First-principles data

[HSEsol] Ag₁₆Mg₇PdSe₃₂Si₈ [No. 1]: atomic volume = 24.3 Å³ per atom
[r2SCAN meta-GGA] N₄Si₂W [No. 194]: atomic volume = 10.5 Å³ per atom
[r2SCAN meta-GGA] KCa2Ta3O10 [P21]: atomic volume = 12.9 Å³ per atom
[HSE06 hybrid DFT] magnesium sulphate (MgSO₄) [No. 62]: atomic volume = 11.5 Å³ per atom [experiment: volume 11.35 Å³/atom (diffraction)]
[r2SCAN meta-GGA] Al₂LiN₄V [No. 121]: atomic volume = 10.6 Å³ per atom
[r2SCAN meta-GGA] Ca₃In₂N₃ [No. 139]: atomic volume = 17.7 Å³ per atom
[HSE06 hybrid DFT] O₂₅Ti₁₂ [No. 8]: atomic volume = 11.5 Å³ per atom
[DFT (PBEsol)] Ta3AlSi5 [C2]: atomic volume = 14.6 Å³ per atom
[r2SCAN meta-GGA] AuO₃Zn₂ [No. 10]: atomic volume = 12.6 Å³ per atom
[r2SCAN meta-GGA] OsRuTi₂ [No. 225]: atomic volume = 14.5 Å³ per atom
[r2SCAN meta-GGA] InIrSm [No. 186]: atomic volume = 22.0 Å³ per atom
[r2SCAN meta-GGA] Co₂FeTa [No. 123]: atomic volume = 13.0 Å³ per atom
[r2SCAN meta-GGA] C₃GaNSi₃ [No. 8]: atomic volume = 10.5 Å³ per atom
[r2SCAN meta-GGA] Hf₂Re₆Y [No. 63]: atomic volume = 17.6 Å³ per atom
[r2SCAN meta-GGA] Na₂Ba₄C₁₂H₇ [No. 164]: atomic volume = 14.3 Å³ per atom
[r2SCAN+rVV10] GaI₄Tl [No. 14]: atomic volume = 40.8 Å³ per atom